{"compound": "SnIn₂Se₄ (tin indium selenide)", "system": "2D sheet", "method": "rev-vdW-DF2", "computed band gap [eV]": 0.00}
{"compound": "cubic perovskite lead metastannate", "space_group": "Pm3̄m", "method": "PBE", "computed band gap [eV]": 1.04, "measured": "PbSnO3 (Fd-3m): band gap 2.8 eV (powder, UV-vis diffuse reflectance)"}